spessartine garnet Al$_2$Mn$_3$Si$_3$O$_{12}$ | vdW-DF2 | calculated band gap: 2.28 eV
CuCaP$_2$O$_7$ (P2$_1$/c) | r2SCANh | mean atomic volume: 11.7 Å³/atom; vs measured: volume = 11.77 Å³/atom (diffraction)
L21 AlVMn$_2$ | GGA-PBEsol | a-axis lattice constant: 5.741 Å; vs measured: a = 5.909 Å (L2_1 Heusler, polycrystal, 298 K, as-cast, partial atomic disorder, X-ray diffraction)
CsCl-type RuSc | MS2 | a-axis lattice constant: 3.192 Å; vs measured: a = 3.203 Å (CsCl type)
andradite (Fe$_2$Ca$_3$Si$_3$O$_{12}$) | r2SCANh | isotropic shear modulus: 90.5 GPa | effective isotropic Young modulus Y: 228 GPa | Poisson coefficient ν in the isotropic approximation: 0.261 | elastic stiffness c11: 293 GPa | elastic stiffness c12: 92.6 GPa | elastic stiffness c13: 92.6 GPa; vs measured: shear modulus = 90 GPa (andradite, garnet, single crystal, 298 K, 96 mol% andradite), C11 = 289 GPa (andradite, garnet, single crystal, 298 K, 96 mol% andradite), C12 = 92 GPa (andradite, garnet, single crystal, 298 K, 96 mol% andradite)
UO (Fm-3m) | SCAN | formation enthalpy: -2.22 eV atom⁻¹
KTaO3 (Pm-3m) | r2SCAN0 | elastic stiffness c33: 496 GPa | elastic stiffness c44: 116 GPa | elastic stiffness c66: 116 GPa; vs measured: C44 = 109 GPa (at room temperature)
magnesiochromite (Cr$_2$MgO$_4$) | optB86b-vdW | Cr spin moment: 2.34 μB; vs measured: ordered moment = 2.63 μB (for Cr, 4.2 K)
Au$_2$Zr (I4/mmm) | GGA-PBE | Zr spin moment: 0.00 μB
bixbyite-type Tm$_2$S$_3$ | BLYP | mean atomic volume: 25.8 Å³/atom; vs measured: volume = 24.35 Å³/atom (diffraction)
CsCl-type LaAg (Pm-3m) | HSEsol | mean atomic volume: 27.2 Å³/atom; vs measured: volume = 26.58 Å³/atom (diffraction)
rhombohedral B$_4$C | r2SCAN+rVV10 | bulk modulus B: 236 GPa; vs measured: bulk modulus = 253.7 GPa (298 K)
LaV2Al20 (Fd-3m) | LAK | longitudinal sound speed c$_l$: 7.51 km s⁻¹ | transverse sound velocity: 4.49 km s⁻¹ | θ$_D$: 579 K; vs measured: Debye temperature = 430 K (CeCr2Al20-type cubic, powder, calorimetric, heat capacity)
terbium iron garnet (Fe$_5$Tb$_3$O$_{12}$) | r2SCAN+D4 | isotropic shear modulus: 77.0 GPa | effective isotropic Young modulus Y: 201 GPa | Poisson coefficient ν in the isotropic approximation: 0.306 | elastic stiffness c11: 279 GPa | elastic stiffness c12: 120 GPa | elastic stiffness c13: 120 GPa
BiSeI (Pnma) | revPBE+D3 | a-axis lattice constant: 8.571 Å | cell length b: 4.189 Å | lattice parameter c: 10.339 Å; vs measured: a = 8.707, b = 4.22, c = 10.584 Å (on the paper's own axes)
chalcopyrite GaCuSe$_2$ (I$\bar{4}$2d) | MS2 | elastic stiffness c33: 95.5 GPa | elastic stiffness c44: 42.0 GPa | elastic stiffness c66: 42.6 GPa
Nb$_6$K$_4$O$_{17}$ (Pna2$_1$) | r2SCAN+rVV10 | formation enthalpy: -2.83 eV atom⁻¹
BaHo2ZnO5 (Pnma) | RPBE | mean atomic volume: 14.4 Å³/atom; vs measured: volume = 13.85 Å³/atom (diffraction)
CrB (Cmcm) | RPBE | Cr spin moment: 0.00 μB
rock-salt NaBr (Fm$\bar{3}$m) | r2SCAN0 (remark: without LO-TO splitting) | ω$_{max}$(Γ): 138 1/cm; vs measured: NaBr (Fm-3m): highest zone-centre phonon = 135 cm⁻¹ (film, far-infrared transmission)
Nd$_{10}$OSe$_{14}$ (I4$_1$/acd) | RPBE | formation enthalpy: -1.90 eV atom⁻¹
C14 ScMn2 (P63/mmc) | GGA-PBEsol (remark: in its own antiferromagnetic order) | net magnetic moment μ: 0.00 Bohr magnetons per atom
CdP$_4$ (P2$_1$/c) | GGA-PBEsol | a-axis lattice constant: 5.225 Å | cell length b: 5.120 Å | lattice parameter c: 7.597 Å | crystallographic angle β: 99.15 deg; vs measured: a = 5.27, b = 5.19, c = 7.66 Å (X-ray diffraction, on the paper's own axes)
NiCeC$_2$ (Amm2) | r2SCAN+D3 | isotropic shear modulus: 88.2 GPa | effective isotropic Young modulus Y: 220 GPa | Poisson coefficient ν in the isotropic approximation: 0.247 | elastic stiffness c11: 198 GPa | elastic stiffness c12: 69.5 GPa | elastic stiffness c13: 81.7 GPa